Calculated properties

[MGGAC] trigonal lead diiodide in P3m1, no. 156, sheet, 2 layers: calculated minimum direct band gap = 3.337 eV; vs experiment: PbI2 (R-3m): band gap 2.98 eV (film, 1 layer, scanning tunnelling spectroscopy)